First-principles data

tetragonal SrBiO2Cl in P4/mmm | r²SCAN, of the electrons alone | birefringence: 0.242 | refractive index: 2.087
tetragonal SrTh2N2F4 in I4/mmm | r²SCAN, of the electrons alone | birefringence: 0.321 | refractive index: 1.978
orthorhombic K3Be4(P3O10)(PO4)2 in P21212 | r²SCAN, of the electrons alone, at long wavelengths | birefringence: 0.010 | refractive index: 1.493
trigonal RbNa2Nb3O9 in P3c1 | r²SCAN, of the electrons alone, at long wavelengths | birefringence: 0.089 | refractive index: 2.210
orthorhombic LiCaP in Pnma | r²SCAN, of the electrons alone, at long wavelengths | birefringence: 0.038 | refractive index: 2.701
SrAl2Si2O8 in C2/c | r²SCAN, of the electrons alone, at long wavelengths | birefringence: 0.013 | refractive index: 1.586 [observed: refractive index 1.5741 (at 589 nm, least principal value, immersion)]
YSeF in Cmcm | r²SCAN, of the electrons alone | birefringence: 0.391 | refractive index: 2.277
GeAs2Te4 in R-3m | r²SCAN, of the electrons alone, at long wavelengths | birefringence: 1.893 | refractive index: 8.140
Ta2O3BrCl3 in Cm | r²SCAN, of the electrons alone | birefringence: 0.192 | refractive index: 1.986
monoclinic BaSb2Se4 in P21/c | r²SCAN, of the electrons alone, at long wavelengths | birefringence: 0.536 | refractive index: 3.109
monoclinic MoO3 in C2 | r²SCAN, of the electrons alone, at long wavelengths | birefringence: 0.579 | refractive index: 2.372 [observed: MoO3 (Pnma): refractive index 2.3]
monoclinic HgTe2O5 in P21 | r²SCAN, of the electrons alone, at long wavelengths | birefringence: 0.139 | refractive index: 2.257
trigonal SbSI in P3m1 | r²SCAN, of the electrons alone | birefringence: 0.977 | refractive index: 3.173 [observed: SbSI (phase not stated): refractive index 3.8 (single crystal, greatest principal value, typical value)]
monoclinic KBSe2 in C2/c | r²SCAN, of the electrons alone, at long wavelengths | birefringence: 0.292 | refractive index: 2.039
monoclinic ZrSe2S in P21/m | r²SCAN, of the electrons alone | birefringence: 0.920 | refractive index: 3.017
orthorhombic KTi3O5N in Cmcm | r²SCAN, of the electrons alone, at long wavelengths | birefringence: 0.676 | refractive index: 2.216
monoclinic Bi2Sn2Se5 in C2/m | r²SCAN, of the electrons alone, at long wavelengths | birefringence: 0.556 | refractive index: 4.513
LaSCl in P4/nmm | r²SCAN, of the electrons alone, at long wavelengths | birefringence: 0.164 | refractive index: 2.177
monoclinic KSbS2 in C2/c | r²SCAN, of the electrons alone | birefringence: 0.708 | refractive index: 2.307
triclinic ordered In0.5Ga0.5S in P-1 | r²SCAN, of the electrons alone | birefringence: 0.549 | refractive index: 2.741
hexagonal RbCl5 in P63/mmc | r²SCAN, of the electrons alone, at long wavelengths | birefringence: 1.261 | refractive index: 1.995
TlBiTe2 in R-3m | r²SCAN, of the electrons alone, at long wavelengths | birefringence: 0.276 | refractive index: 4.827
orthorhombic PrTiO2N in P212121 | r²SCAN, of the electrons alone, at long wavelengths | birefringence: 0.332 | refractive index: 2.696
trigonal Mg2Ru(CN)6 in P-31m | r²SCAN, of the electrons alone, at long wavelengths | birefringence: 0.174 | refractive index: 1.808